First-principles data

- Sr<sub>3</sub>AsCl<sub>3</sub> (space group Pm-3m): DFT-LDA E<sub>form</sub> -2.20 eV atom⁻¹
- SrMn<sub>2</sub>As<sub>2</sub> (strontium manganese arsenide) (space group I4/mmm), at a pressure of 0.5 GPa: HSE06 hybrid DFT calculated E<sub>g</sub>^dir 1.435 eV, maximum site-projected spin moment 4.318 μ_B; vs experiment: SrMn2As2 (trigonal CaAl2Si2-type, P-3m1) at ambient pressure: ordered moment = 3.6 μB (for Mn, neutron diffraction)
- LaYV2O8 (space group I-4m2): r2SCAN meta-GGA E<sub>form</sub> -3.28 eV atom⁻¹
- Ge<sub>5</sub>Si<sub>2</sub>C (space group P3m1): LAK mean density of states in a window of roughly ±0.2 eV centred on E<sub>F</sub> 0.058 states/eV per atom
- Ta2V2W3 (space group R-3m): DFT (PBEsol) C<sub>33</sub> 333.8 GPa, C<sub>44</sub> 69.10 GPa, Poisson's ratio from the Hill-averaged bulk and shear moduli 0.379, v<sub>L</sub> (polycrystal) 4.659 km/s, transverse acoustic velocity v<sub>T</sub> in polycrystalline form 2.055 km/s, elastic Debye temperature θ<sub>D</sub> 277.7 K
- Ti<sub>2</sub>Ru<sub>3</sub>Al intermetallic (space group P4/mmm), biaxial ε<sub>∥</sub> = +2.4%, (001) plane: AM05 volume per atom 14.2 Å3/atom
- BaMg<sub>2</sub>S<sub>3</sub> (barium magnesium sulfide) (space group P-3m1): DFT (PBEsol) volume per atom 21.5 Å3/atom
- Rb3KCl4F4 (space group #38), +5.4% [001]/[100] shear strain: DFT (PBEsol) calculated electronic band gap 2.94 eV
- Mg<sub>3</sub>CdZn<sub>4</sub>Se<sub>8</sub> (magnesium cadmium zinc selenide) (space group P3m1): r2SCAN meta-GGA density 4.518 g cm⁻³, mean nearest-neighbour distance 2.493 Å, unit-cell edge length a 4.114 Å, unit-cell edge length c 27.05 Å, avg. NN distance at the Se site (4 neighbors) 2.526 Å
- Ca<sub>3</sub>MgCu<sub>2</sub> intermetallic (space group P4/mmm), biaxial ε<sub>∥</sub> = -0.5%, (100) plane: PET-OMat-S (machine-learned potential) ΔE vs. the undeformed cell 0.192 meV per atom, direction-averaged in-plane stress σ<sub>ip</sub> (positive for tension) -0.245 GPa
- Ca<sub>3</sub>Ga<sub>2</sub>O<sub>6</sub> (calcium gallium oxide) (space group I4/mmm): MS-PBEl calculated electronic band gap 1.80 eV
- Cu4Ta3NbO12 (space group C2): DFT (PBEsol) (remark: doubtful) m<sub>e</sub>* 1.72 mₑ
- Cu2MnSiSe4 (space group I-42m): optB88-vdW total magnetic moment per atom 0.62 μB per atom
- V<sub>4</sub>N<sub>3</sub> (vanadium nitride) (space group I4/mmm): r2SCAN meta-GGA lowest zone-centre optic mode frequency (negative when imaginary) 37.21 1/cm
- SrGa<sub>5</sub> intermetallic (space group P6/mmm): DFT (PBEsol) resistivity–mean free path product in the basal plane 8.354 10⁻¹⁶ Ω m², ρ × λ parallel to the c axis 18.87 10⁻¹⁶ Ω m², Poisson's ratio from the Hill-averaged bulk and shear moduli 0.319, v<sub>L</sub> (polycrystal) 3.564 km/s, transverse acoustic velocity v<sub>T</sub> in polycrystalline form 1.836 km/s, elastic Debye temperature θ<sub>D</sub> 224.5 K
- CaLa<sub>2</sub>HfO<sub>6</sub> (calcium lanthanum hafnium oxide) (space group R3): DFT (PBEsol) incompressibility 114 GPa